Ba3InAs3 (Pnma): theory against experiment

### Volume
| source | value | notes |
|---|---|---|
| r2SCAN | 34.03 Å³/atom | calculated |
| r2SCAN+rVV10 | 33.28 Å³/atom | calculated |
| expt. | 32.86 Å³/atom | diffraction |